Calculated properties

Task: estimate the r²SCAN result for the (110) facet of magnesium germanium nitride [I4̄2d, #122] (8.3 Å thick film).
Answer: surface energy 1.94 J/m²

Q: What does DFT-LDA give for the (100) facet of ordered GaP₀.₄Sb₀.₆ [Imm2, #44] (8.3 Å thick film)?
A: The calculated band gap is 0.84 eV.
In experiments on GaP0.4Sb0.6 (alloy, zinc blende, F-43m), the band gap is 1.04 eV (film, 300 K, spectroscopic ellipsometry).

Q: What does r²SCAN give for a (001) film of NiAu2 (about 13 Å thick)?
A: The density of states within about 0.2 eV of the Fermi level is 0.598 states/eV per atom, the spin polarisation near the Fermi level is -47.20 % and the largest spin moment on one atom is 0.662 μB.

Task: estimate the WC result for the (101) facet of body-centered tetragonal elemental tin [I4/mmm, #139] (7.7 Å thick film) (remark: doubtful: it includes the strain energy of another functional's geometry).
Answer: surface energy 0.44 J/m²
In the lab, Sn (phase not stated) shows a mean surface energy of 0.685 J/m² (at high temperature, zero creep).

Task: estimate the WC result for a neutral As vacancy (VAs) in Sn₆As₂Se₃S [P1̄, #2] (36-atom supercell, referenced to the pure elements) (remark: doubtful: it includes the strain energy of another functional's geometry).
Answer: formation energy 0.80 eV

Q: What does HSE give for a neutral Ir vacancy (VIr) in Cs₂IrOCl₅ [Cmcm, #63] (36-atom host supercell)?
A: The calculated widest gap near the Fermi level is 1.940 eV, the calculated gap between filled and empty levels is 0.071 eV, the net spin moment of the cell is 5 μB and the largest spin moment on one atom is 0.862 μB.

Task: estimate the GGA-PBEsol result for B substituting for C (site 2 of 2) in RbKPdC2 [P3m1] (1 in 12) (remark: doubtful).
Answer: net spin moment of the cell 1 μB and largest spin moment on one atom 0.223 μB

Task: estimate the PET-OMAD-S (machine-learned potential) result for In₅SnSe₆ [Cm, #8] (two widely spaced dopants).
Answer: interaction energy of the pair (negative for attraction) 0.761 eV

Task: estimate the HSE result for a Zn substitutional on Al (ZnAl) (next to 3 P and 1 Sb) in Ga₃AlP₃Sb [P3m1, #156] (on 1 of 6 sublattice sites) (remark: doubtful).
Answer: net spin moment of the cell 0.000 μB and largest spin moment on one atom 0.006 μB

Task: estimate the DFT-LDA result for NbIr₂Cu [I4/mmm, #139].
Answer: density of states within about 0.4 eV of the Fermi level 0.608 states/eV per atom

Q: What does r²SCAN give for a neutral O vacancy (VO) (next to 2 Ir and 1 Ti) in TiIrO₄ [Pmn2₁, #31] (48-atom host supercell) (remark: doubtful: the average over energy may be far from the value at the Fermi level itself, and can even change the other way)?
A: The density of states within about 0.4 eV of the Fermi level is 0.316 states/eV per atom.

Q: What does r²SCAN give for the (110) facet of Pt₃Sb₂ [Ibam, #72] (11.1 Å thick film)?
A: The calculated band gap is 0.00 eV.

Task: estimate the PET-OMat-S (machine-learned potential) result for a S substitutional on As (SAs) in KLi₂As [R3̄m, #166] (on 1 of 16 sublattice sites).
Answer: substitution energy -0.98 eV

Task: estimate the CHGNet 0.3.0 (machine-learned potential) result for BaFe₂P₂O₈ [R3̄, #148].
Answer: elastic constant C44 20.89 GPa, Poisson's ratio (Hill average) 0.303, longitudinal speed of sound in a polycrystal 4.211 km/s, transverse speed of sound in a polycrystal 2.239 km/s and elastic Debye temperature 316.9 K

Q: What does r²SCAN give for a neutral Si vacancy in CoTi2Si2 [P4/mbm] (30-atom cell)?
A: The density of states within about 0.4 eV of the Fermi level is 0.574 states/eV per atom.

Q: What does rVV10 give for Si substituting for Al in Hf2Al [I4/mcm] (12.5% Si)?
A: The density of states within about 0.4 eV of the Fermi level is 1.049 states/eV per atom.